Simulation summary

r2SCAN+rVV10 gives MgCu2-type ScNi2 (at 2.5 GPa) a V/N of 13.1 Å^3/atom. Experiment gives ScNi2 (Fd-3m) at ambient pressure a volume of 13.72 Å³/atom (diffraction).

DFT (PBEsol) gives Ge6Pb2O (P-3m1) a V/N of 20.5 Å^3/atom.